According to r²SCAN, Sb3 Zn1 Zr5 in P6_3/mcm (remark: metallic, and in good metals electrons carry most of the heat) has an electronic thermal conductivity by Wiedemann Franz at 300 K of 15 W/(m K), a bulk over shear modulus of 1.62, a longitudinal sound speed of 5.34 km/s, a transverse sound speed of 3.10 km/s, a mean sound speed of 3.44 km/s, a Debye temperature of 372 K and a minimum lattice thermal conductivity of 0.84 W/(m K).
At the r²SCAN level, Ir3 Si1 in I4/mcm (remark: metallic, and in good metals electrons carry most of the heat) shows an electronic thermal conductivity by Wiedemann Franz at 300 K of 9.3 W/(m K), a longitudinal sound speed of 5.14 km/s, a transverse sound speed of 2.59 km/s, a mean sound speed of 2.90 km/s, a Debye temperature of 361 K and a minimum lattice thermal conductivity of 1.0 W/(m K).
According to r²SCAN, Bi1 Nb1 Ti2 in P4/mmm (remark: metallic, and in good metals electrons carry most of the heat) has an electronic thermal conductivity by Wiedemann Franz at 300 K (PBEsol) of 25 W/(m K), a bulk over shear modulus of 2.01, a longitudinal sound speed of 4.90 km/s, a transverse sound speed of 2.68 km/s, a mean sound speed of 2.99 km/s, a Debye temperature of 334 K and a minimum lattice thermal conductivity of 0.80 W/(m K).
At the r²SCAN level, Y2Pt2In in P4/mbm (remark: metallic, and in good metals electrons carry most of the heat) shows an electronic thermal conductivity by Wiedemann Franz at 300 K of 21 W/(m K), a bulk over shear modulus of 2.80, a longitudinal sound speed of 3.91 km/s, a transverse sound speed of 1.92 km/s, a mean sound speed of 2.16 km/s, a Debye temperature of 229 K and a minimum lattice thermal conductivity of 0.55 W/(m K).
At the r²SCAN level, Ba1 Cu1 Pd1 Si1 in R3m (remark: metallic, and in good metals electrons carry most of the heat) shows an electronic thermal conductivity by Wiedemann Franz at 300 K of 33 W/(m K), a bulk over shear modulus of 2.62, a longitudinal sound speed of 4.01 km/s, a transverse sound speed of 2.02 km/s, a mean sound speed of 2.26 km/s, a Debye temperature of 240 K and a minimum lattice thermal conductivity of 0.57 W/(m K).
At the r²SCAN level, γ-Cu5Zn8 (remark: metallic, and in good metals electrons carry most of the heat) shows an electronic thermal conductivity by Wiedemann Franz at 300 K of 110 W/(m K), a bulk over shear modulus of 1.84, a longitudinal sound speed of 5.09 km/s, a transverse sound speed of 2.86 km/s, a mean sound speed of 3.18 km/s, a Debye temperature of 405 K and a minimum lattice thermal conductivity of 1.1 W/(m K). Measurements on Cu5Zn8 (I-43m) find a Debye temperature of 433 K (calorimetric, heat capacity below 4.2 K).
According to r²SCAN, Ni6Si2B in P-62m (remark: metallic, and in good metals electrons carry most of the heat) has an electronic thermal conductivity by Wiedemann Franz at 300 K (PBEsol) of 37 W/(m K), a bulk over shear modulus of 2.71, a longitudinal sound speed of 6.73 km/s, a transverse sound speed of 3.35 km/s, a mean sound speed of 3.76 km/s, a Debye temperature of 519 K and a minimum lattice thermal conductivity of 1.6 W/(m K).
According to r²SCAN+rVV10, SrLaCu2Sb2 in P-3m1 (remark: metallic, and in good metals electrons carry most of the heat) has an electronic thermal conductivity by Wiedemann Franz at 300 K (r2SCAN) of 8.2 W/(m K), a bulk over shear modulus of 1.60, a longitudinal sound speed of 4.30 km/s, a transverse sound speed of 2.51 km/s, a mean sound speed of 2.78 km/s, a Debye temperature of 283 K and a minimum lattice thermal conductivity of 0.60 W/(m K).
At the r²SCAN level, V1 W1 in Cmmm (remark: metallic, and in good metals electrons carry most of the heat) shows an electronic thermal conductivity by Wiedemann Franz at 300 K of 82 W/(m K), a bulk over shear modulus of 3.16, a longitudinal sound speed of 5.22 km/s, a transverse sound speed of 2.46 km/s, a mean sound speed of 2.77 km/s, a Debye temperature of 338 K and a minimum lattice thermal conductivity of 0.95 W/(m K).
According to r²SCAN, Au1 Ca1 Sr1 Zn1 in Amm2 (remark: metallic, and in good metals electrons carry most of the heat) has an electronic thermal conductivity by Wiedemann Franz at 300 K of 31 W/(m K), a bulk over shear modulus of 2.43, a longitudinal sound speed of 3.12 km/s, a transverse sound speed of 1.60 km/s, a mean sound speed of 1.80 km/s, a Debye temperature of 176 K and a minimum lattice thermal conductivity of 0.38 W/(m K).
At the r²SCAN level, Al2 Ni1 Pt1 in Fm-3m (remark: metallic, and in good metals electrons carry most of the heat) shows an electronic thermal conductivity by Wiedemann Franz at 300 K of 75 W/(m K), a bulk over shear modulus of 3.48, a longitudinal sound speed of 5.22 km/s, a transverse sound speed of 2.38 km/s, a mean sound speed of 2.68 km/s, a Debye temperature of 338 K and a minimum lattice thermal conductivity of 1.0 W/(m K).
At the r²SCAN level, L21 Ir2MnGa (remark: metallic, and in good metals electrons carry most of the heat) shows an electronic thermal conductivity by Wiedemann Franz at 300 K (PBEsol) of 25 W/(m K), a bulk over shear modulus of 2.56, a longitudinal sound speed of 4.87 km/s, a transverse sound speed of 2.47 km/s, a mean sound speed of 2.77 km/s, a Debye temperature of 343 K and a minimum lattice thermal conductivity of 0.95 W/(m K).
According to r²SCAN, B1 C1 Ni1 Zr1 in P4/nmm (remark: metallic, and in good metals electrons carry most of the heat) has an electronic thermal conductivity by Wiedemann Franz at 300 K of 27 W/(m K), a bulk over shear modulus of 1.87, a longitudinal sound speed of 7.60 km/s, a transverse sound speed of 4.24 km/s, a mean sound speed of 4.72 km/s, a Debye temperature of 639 K and a minimum lattice thermal conductivity of 1.8 W/(m K).
At the r²SCAN level, Co in P4132 (remark: metallic, and in good metals electrons carry most of the heat) shows an electronic thermal conductivity by Wiedemann Franz at 300 K (PBEsol) of 160 W/(m K), a bulk over shear modulus of 2.96, a longitudinal sound speed of 5.96 km/s, a transverse sound speed of 2.87 km/s, a mean sound speed of 3.23 km/s, a Debye temperature of 434 K and a minimum lattice thermal conductivity of 1.3 W/(m K). In experiments on Co (P63/mmc), the transverse speed of sound is 3000 m/s. In experiments on Co (fcc + hcp), the longitudinal speed of sound is 5.749 km/s (polycrystal, cast, mixed 33% fcc and 67% hcp). In experiments on Co (phase not stated), the Debye temperature is 385 K (high-temperature value, from lattice heat capacity, experimental phonon density of states).
At the r²SCAN level, Hf1 Ir6 Zr1 in P4/mmm (remark: metallic, and in good metals electrons carry most of the heat) shows an electronic thermal conductivity by Wiedemann Franz at 300 K of 70 W/(m K), a bulk over shear modulus of 1.75, a longitudinal sound speed of 5.21 km/s, a transverse sound speed of 2.97 km/s, a mean sound speed of 3.30 km/s, a Debye temperature of 395 K and a minimum lattice thermal conductivity of 1.0 W/(m K).
According to r²SCAN, Eu1 Os2 P2 in I4/mmm (remark: metallic, and in good metals electrons carry most of the heat) has an electronic thermal conductivity by Wiedemann Franz at 300 K (PBEsol) of 43 W/(m K), a bulk over shear modulus of 1.56, a longitudinal sound speed of 3.94 km/s, a transverse sound speed of 2.32 km/s, a mean sound speed of 2.57 km/s, a Debye temperature of 294 K and a minimum lattice thermal conductivity of 0.70 W/(m K).
According to r²SCAN, B1 Co2 Sc1 Si1 in I4mm (remark: metallic, and in good metals electrons carry most of the heat) has an electronic thermal conductivity by Wiedemann Franz at 300 K of 72 W/(m K), a bulk over shear modulus of 1.51, a longitudinal sound speed of 7.88 km/s, a transverse sound speed of 4.67 km/s, a mean sound speed of 5.18 km/s, a Debye temperature of 681 K and a minimum lattice thermal conductivity of 1.9 W/(m K).
According to r²SCAN, Ga3 Ho1 in Pm-3m (remark: metallic, and in good metals electrons carry most of the heat) has an electronic thermal conductivity by Wiedemann Franz at 300 K of 50 W/(m K), a bulk over shear modulus of 1.84, a longitudinal sound speed of 3.97 km/s, a transverse sound speed of 2.23 km/s, a mean sound speed of 2.48 km/s, a Debye temperature of 278 K and a minimum lattice thermal conductivity of 0.66 W/(m K).
At the r²SCAN level, B3 Fe5 in I4/mcm (remark: metallic, and in good metals electrons carry most of the heat) shows an electronic thermal conductivity by Wiedemann Franz at 300 K (PBEsol) of 16 W/(m K), a bulk over shear modulus of 1.52, a longitudinal sound speed of 7.68 km/s, a transverse sound speed of 4.54 km/s, a mean sound speed of 5.03 km/s, a Debye temperature of 722 K and a minimum lattice thermal conductivity of 2.2 W/(m K).
According to r²SCAN, Ge1 Mg1 Rh1 in P4/nmm (remark: metallic, and in good metals electrons carry most of the heat) has an electronic thermal conductivity by Wiedemann Franz at 300 K of 29 W/(m K), a bulk over shear modulus of 2.31, a longitudinal sound speed of 5.08 km/s, a transverse sound speed of 2.66 km/s, a mean sound speed of 2.98 km/s, a Debye temperature of 345 K and a minimum lattice thermal conductivity of 0.88 W/(m K).
According to r²SCAN, La1 Sc1 Zn4 in P6/mmm (remark: metallic, and in good metals electrons carry most of the heat) has an electronic thermal conductivity by Wiedemann Franz at 300 K of 15 W/(m K), a bulk over shear modulus of 1.64, a longitudinal sound speed of 4.69 km/s, a transverse sound speed of 2.72 km/s, a mean sound speed of 3.02 km/s, a Debye temperature of 331 K and a minimum lattice thermal conductivity of 0.76 W/(m K).
At the r²SCAN level, Ag1 Rh2 Y3 in P4/mmm (remark: metallic, and in good metals electrons carry most of the heat) shows an electronic thermal conductivity by Wiedemann Franz at 300 K of 53 W/(m K), a bulk over shear modulus of 3.02, a longitudinal sound speed of 4.26 km/s, a transverse sound speed of 2.04 km/s, a mean sound speed of 2.30 km/s, a Debye temperature of 247 K and a minimum lattice thermal conductivity of 0.60 W/(m K).
According to r²SCAN, Mg2In in Pmmn (remark: metallic, and in good metals electrons carry most of the heat) has an electronic thermal conductivity by Wiedemann Franz at 300 K (PBEsol) of 80 W/(m K), a bulk over shear modulus of 2.33, a longitudinal sound speed of 4.25 km/s, a transverse sound speed of 2.22 km/s, a mean sound speed of 2.49 km/s, a Debye temperature of 261 K and a minimum lattice thermal conductivity of 0.60 W/(m K).
At the r²SCAN level, ScZn2Ga in P4/mmm (remark: metallic, and in good metals electrons carry most of the heat) shows an electronic thermal conductivity by Wiedemann Franz at 300 K of 45 W/(m K), a bulk over shear modulus of 1.76, a longitudinal sound speed of 4.97 km/s, a transverse sound speed of 2.83 km/s, a mean sound speed of 3.14 km/s, a Debye temperature of 368 K and a minimum lattice thermal conductivity of 0.91 W/(m K).